* Fe<sub>6</sub>IrSi (iron iridium silicide) [P4/mmm, no. 123], (113)-oriented surface: DFT (r2SCAN) surface formation energy 2.28 J m⁻²
* zirconium germanate (ZrGeO<sub>4</sub>) [I4<sub>1</sub>/amd, no. 141]: hybrid DFT (HSE06) theoretical band gap 6.24 eV
* NiGe(BO<sub>3</sub>)<sub>2</sub> [R-3, no. 148]: derived from displacements and Berry phases for the dielectric response (r2SCAN+U) average polar-mode frequency ⟨ω⟩ 344 cm^-1
* CaPt<sub>3</sub>Ge (calcium platinum germanide) [P4/nmm, no. 129]: r2SCAN+rVV10 bulk modulus B 152 GPa
* ScBr [R-3m]: r2SCAN+rVV10 (remark: the magnetic order is undecided) highest magnetic moment on any atom 0.41 μB, saturation magnetization 0.19 T, absolute DOS spin polarization at E<sub>F</sub> 70 %, FM stabilisation energy against the most favourable competing order 1 meV per magnetic atom
* PrRhBr (praseodymium rhodium bromide) [P-3m1, no. 164], (0001)-oriented surface: DFT (r2SCAN) surface formation energy 0.02 J m⁻²
* ScTi<sub>4</sub>N<sub>5</sub> (scandium titanium nitride) [C2/m, no. 12]: DFT (r2SCAN) cell volume per atom 9.8 Å³/atom
* Sr<sub>3</sub>Ta<sub>6</sub>Si<sub>4</sub>O<sub>26</sub> [P-62m, no. 189], (21-30)-oriented surface: DFT (r2SCAN) (remark: may be polar) surface formation energy 1.48 J m⁻²
* ZnSc<sub>2</sub>S<sub>4</sub> thiospinel: hybrid DFT (HSE06) theoretical band gap 1.57 eV [experiment: band gap = 2.07 eV (powder, diffuse reflectance)]
* Zn<sub>3</sub>PBr<sub>2</sub>Cl [Pm, no. 6]: HSEsol theoretical min. direct gap 2.69 eV, theoretical electronic band gap E<sub>g</sub> with SOC included 2.68 eV, density 3.93 g cm⁻³, formation energy with respect to competing phases -3 meV per atom
* Ti<sub>3</sub>Ni<sub>4</sub>Zn intermetallic [R-3m, no. 166]: DFT (r2SCAN) cell volume per atom 12.9 Å³/atom
* pyrite-type palladium diantimonide: r2SCAN+rVV10 density 8.48 g cm⁻³, formation energy with respect to competing phases -55 meV per atom, atomisation energy per atom 3.70 eV atom⁻¹, total DOS at the Fermi energy 0.29 per eV per atom [experiment: density = 8.625 g/cm³ (pyrite, 298 K)]
* trigonal bismuth phosphate: DFT (r2SCAN) magnetic moment 0.00 μ_B/atom
* antiperovskite Ti3TlN: DFT (r2SCAN) magnetic moment 0.00 μ_B/atom
* YNiC<sub>2</sub> (yttrium nickel carbide) [Amm2, no. 38], (111)-oriented surface, no spin: DFT (r2SCAN) surface formation energy 1.50 J m⁻²
* Ba<sub>3</sub>Al<sub>3</sub>P<sub>5</sub> (barium aluminum phosphide) [R-3c, no. 167]: r2SCAN+rVV10 cell volume per atom 27.0 Å³/atom [experiment: volume = 26.99 Å³/atom (200 K, diffraction)]
* Co<sub>5</sub>Ni<sub>3</sub>Al<sub>18</sub> intermetallic [Cm, no. 8], compare: mixture: LDA against the same mixture relaxed again LDA energy relative to the mixture of competing phases 2 meV per atom
* tokyoite (Ba<sub>2</sub>MnV<sub>2</sub>O<sub>8</sub>(OH)): hybrid DFT (HSE06) cutoff MFP giving half of the total lattice thermal conductivity at 300 K by the BTE with the HSE06 hybrid functional 4.8 nm, four-phonon scattering rate normalized to the total rate for heat-carrying phonons at 300 K (BTE at the HSE06 level) 19.3 %, fraction of bulk lattice thermal conductivity retained at a grain size of 50 nm at 300 K (HSE06) 86.4 %
* Ti<sub>3</sub>Re intermetallic [Immm, no. 71]: G₀W₀@r2SCAN inelastic lifetime τ of 2 eV electrons in the G0W0 approximation 4.88 fs, electron IMFP at 2 eV (G0W0) 1.6 nm, electron IMFP at 5 eV (G0W0) 0.5 nm, G0W0 hole lifetime at 2 eV 4.1 fs, inelastic mean free path (IMFP) of 2 eV holes from G₀W₀ 1.0 nm
* Tm3NiRhIn4 [P-6], (21-30) surface, treated as non-magnetic: r2SCAN+rVV10 surface formation energy 1.58 J m⁻²
* gamma-Fe2SiO4 [Fd-3m]: r2SCAN+U theoretical E<sub>P</sub> at the smallest direct gap 0.00 eV, theoretical offset of the absorption edge above E<sub>g</sub> 0.10 eV, birefringence Δn at 589 nm 0.043, n at 589 nm 2.03 [experiment: Fe2SiO4 (fayalite, Pnma): size of the birefringence = 0.05 (at 589 nm), refractive index = 1.86 (at 589 nm, single listed value)]
* RbKSn<sub>2</sub>O<sub>3</sub> (rubidium potassium tin oxide) [R-3m, no. 166]: an optimally tuned hybrid with spin-orbit coupling theoretical band gap 2.35 eV
* Sc<sub>4</sub>Bi<sub>3</sub>Te (scandium bismuth telluride) [Cmmm, no. 65]: Ziman's formula (on r2SCAN's electron-phonon coupling, with PBEsol's spin-orbit correction) (1/ρ)(dρ/dT) of the phonon-limited resistivity at 300 K in r2SCAN with any SOC correction 0.362 % per K
* spinel magnesium cobaltite: DFT (r2SCAN) density 5.19 g cm⁻³, formation energy with respect to competing phases -30 meV per atom, atomisation energy per atom 5.03 eV atom⁻¹
* chalcopyrite BeSiAs<sub>2</sub>: Boltzmann equation in r2SCAN+rVV10 wave-like tunneling fraction of the lattice thermal conductivity at 300 K from the Boltzmann transport equation with r2SCAN 0.35 %, max/min LTC anisotropy at 300 K (DFT-r2SCAN + BTE) 1.02, lowest principal lattice thermal conductivity at 300 K from the phonon Boltzmann equation with r2SCAN force constants 126.56 W m⁻¹ K⁻¹, mean ratio of phonon line width to phonon frequency at 300 K (DFT-BTE, r2SCAN) 0.20 %, orientation-averaged phonon thermal conductivity at 300 K from r²SCAN Boltzmann transport calculations 127.56 W m⁻¹ K⁻¹, average lattice thermal conductivity at 300 K for a grain size of 20 nm (r2SCAN+rVV10) 9.19 W m⁻¹ K⁻¹
* Ge2TeS2 [Cc]: r2SCAN+rVV10 elastic shear modulus 5 GPa, Young's modulus 11 GPa
* YInO3 [Pnma]: hybrid DFT (HSE06) theoretical min. direct gap 4.34 eV
* ordered TlSe<sub>0.5</sub>S<sub>0.5</sub> [Fmmm, no. 69]: HSE06+D3 theoretical band gap 0.59 eV
* CsLi<sub>2</sub>BS<sub>3</sub> [Pnma, no. 62], (111)-oriented surface: r2SCAN+rVV10 surface formation energy 0.35 J m⁻²
* ScHfNb<sub>2</sub>C<sub>4</sub> (scandium hafnium niobium carbide) [R3m, no. 160]: DFT (r2SCAN) cell volume per atom 11.8 Å³/atom
* Sc4AsS3 [Cmmm]: DFT (r2SCAN) bulk modulus B 101 GPa
* Ho3VO6 [R-3]: r2SCAN+U enthalpy of formation -3.66 eV atom⁻¹